crystal; symmetry; case; functional; remark; result; measured
WSn2; P6222; -; MACE-MPA-0 (machine-learned potential); -; lowest optical phonon at the zone centre (negative if imaginary) 50.94 cm⁻¹; -
BiSbSeTe2; -; sheet; PBE; -; mean electron mass 0.10 m_e; -
Nb3WO8; P2/m; +2% biaxial strain in the (001) plane, other dimensions held; r2SCAN; -; "density of states within about 0.4 eV of the Fermi level 0.445 states/eV per atom; mean in-plane stress, positive in tension 10.44 GPa"; -
chalcopyrite CuGaSe2; I-42d; +0.8% biaxial strain in the (001) plane; PET-OMAD-S (machine-learned potential); without LO-TO splitting; top optical phonon 236 cm-1; unstrained CuGaSe2 (chalcopyrite, I-42d): highest zone-centre phonon 273 cm⁻¹ (single crystal, E mode, Raman)
Rh2O3(II)-type In2O3; -; -3.6% uniaxial strain along [001]; PBEsol; -; "lattice constant a 8.098 Å; lattice constant b 5.577 Å; lattice constant c 5.413 Å; density 7.543 g/cm³; mean distance to the nearest neighbour 2.129 Å; shortest distance from In to its first shell of neighbours 2.114 Å"; "In2O3 (Pbcn): a = 7.929, b = 5.482, c = 5.59 Å (powder, on the paper's own axes); unstrained In2O3 (bcc, Ia-3): density 7.18 g/cm³"
ordered ZnSn0.5Ge0.5O3; R3; -; HSE06@PBE; -; calculated band gap 3.25 eV; -
MnBr2; -; sheet; r2SCAN; -; net moment 1.67 μB/atom; -
NbWSe2Te2; P3m1; -; PBE+D3(BJ); -; volume 22.6 Å³/atom; -
Na3SbSeS3; R3m; -1.5% biaxial strain in the (0001) plane; PBE+D3; -; calculated band gap 1.76 eV; -
Cd3SnS2Se2; P3m1; on the lattice of Cd3ZnS2Se2; PBEsol+U; -; calculated band gap 0.69 eV; -
Pt4GeSi; P-6m2; -; PBEsol; -; volume 14.9 Å³/atom; -
CoGe; Pm-3m; -; PBE; -; net moment 0.38 μB/atom; -